We ran B3LYP on SnGeS2Se2 [Pm] (uniaxial strain ∥ [001]: +0.8%) and found that its calculated minimum direct band gap is 1.495 eV. When a 2D sheet of HAlO2 (in-plane uniaxial ε = +2.4%, ⊥ shortest lattice translation) is calculated with HSEsol (remark: doubtful: the run may have ended in a false, metastable or unconverged electronic or spin state), the calculated minimum direct band gap is 5.895 eV. We ran HSE06@PBE on Cs2Pt3S2Se2 [Fmm2] ((001) in-plane biaxial strain of -1%) and found that its calculated minimum direct band gap is 2.494 eV. Experiment gives BN (hexagonal (h-BN), P63/mmc) a smallest direct gap of 6.45 eV (film, doped, 300 K, photocurrent excitation spectroscopy). We ran GFN1-xTB (tight binding) on w-boron nitride (at p = 8 GPa) and found that its calculated minimum direct band gap is 9.815 eV. We ran DFT (PBEsol) on MgZnAsI [P3m1] and found that its calculated minimum direct band gap is 0.379 eV. When LuScSi2O7 [C2] (at 8 GPa) is calculated with vdW-DF-cx, the calculated minimum direct band gap is 4.936 eV. As measured, GaP0.5As0.5 (alloy, F-43m) has a smallest direct gap of 2.04 eV (polycrystal, 1e+17 carriers per cm³, 300 K, electroreflectance). We ran HSE06@PBE on ordered GaP0.5As0.5 [Pmc21] and found that its calculated minimum direct band gap is 1.629 eV. We ran HSE06 hybrid DFT on LiLu4InS8 [F-43m] and found that its calculated minimum direct band gap is 1.802 eV. As measured, Ga0.75Al0.25As (alloy, F-43m) has a band gap of 1.81 eV (film, 300 K, direct, reflectivity). We ran r2SCAN+D3(BJ) on ordered Ga0.75Al0.25As [P3m1] and found that its calculated minimum direct band gap is 1.135 eV. We ran r2SCAN meta-GGA on ordered Hf0.75Zr0.25O2 [Amm2] (+1.6% (001) biaxial strain, out-of-plane dimension fixed) and found that its calculated minimum direct band gap is 4.788 eV. We ran HSE06@PBE on InGaAl4N6 [Cm] ((010) in-plane biaxial strain of -1%) and found that its calculated minimum direct band gap is 3.598 eV. We ran r2SCANh on Sr2ScNbO6 [I4/m] and found that its calculated minimum direct band gap is 4.371 eV. When In3GaAl4O12 [R3] is calculated with HSE06@PBE, the calculated minimum direct band gap is 4.364 eV. As measured, CdP4 (P21/c) has an optical gap of 1.0 eV (monoclinic, polycrystal, 300 K, optical absorption edge). When cadmium tetraphosphide [P21/c] is calculated with DFT (PBEsol) (remark: doubtful: the gap is so narrow that the bands may be crossed or inverted), the calculated minimum direct band gap is 0.306 eV. We ran DFT (PBEsol) on wolframite-type scandium tantalate and found that its calculated minimum direct band gap is 4.139 eV. When AlIn2GaN4 [Cm] is calculated with HSE06@PBE, the calculated minimum direct band gap is 1.720 eV. We ran PBE+D3 on InGaAlSb3 [Imm2] (uniaxial strain ∥ [001]: +0.5%) (remark: doubtful: the gap is so narrow that the bands may be crossed or inverted) and found that its calculated minimum direct band gap is 0.078 eV. When MgZnGeO4 [I212121] (uniaxial strain ∥ [010]: -1.2%) is calculated with HSE06@PBE, the calculated minimum direct band gap is 4.247 eV. We ran DFT (PBEsol) on AgScSe2 [I41/amd] and found that its calculated minimum direct band gap is 1.004 eV. Measurements on unstrained InS (β, orthorhombic) find a smallest direct gap of 2.58 eV. When indium monosulfide [P-6m2] (with the lattice vectors of InSe) is calculated with PBE0, the calculated minimum direct band gap is 1.680 eV. We ran DFT-LDA on Ga2AlAs3 [Imm2] and found that its calculated minimum direct band gap is 0.660 eV. When SiGe [Pm] (+0.8% uniaxial strain along [010]) is calculated with GFN1-xTB (tight binding) (remark: doubtful: the gap is so narrow that the bands may be crossed or inverted), the calculated minimum direct band gap is 0.082 eV. Experimentally, unstrained SnSe2 (CdI2 type, P-3m1) has a smallest direct gap of 1.62 eV (single crystal, 300 K, forbidden direct transitions, optical absorption edge). We ran PBE+D3(BJ) on CdI2-type tin diselenide (uniaxial strain ∥ [1-100]: -1.5%) and found that its calculated minimum direct band gap is 0.945 eV. We ran DFT (PBE) on SrPbTiSnO6 [P4mm] (with the lattice vectors of BaSrTiSnO6) and found that its calculated minimum direct band gap is 2.588 eV.